DFT results

Formula	Symmetry	Case	Method	Result	experiment
AuCo2Te4	I4_1/amd	Mn_{Co} defect, sublattice concentration 1/8	DFT (PBEsol)	a 7.667 Å; cell length c 10.82 Å; average distance from the dopant site to its 6 nearest neighbors 2.607 Å; per-atom volume change ΔV/V0 1.121 %	-
PbMgS2(11-20)	R-3m	5.8 Å slab	r²SCAN+rVV10	E_vac − E_VBM 4.45 eV	-
Sn7Au2Ni4(100)	C2/m	13.2 Å slab	r²SCAN+rVV10	vacuum work function 4.62 eV	-
ZrSe2	P6_3mc	two-dimensional (2D) nanosheet, 2-layer stack	HSE06+D3	computed band gap 1.14 eV	ZrSe2 (P-3m1): band gap 1.1 eV (film, doped, 1 layer, 300 K, ARPES)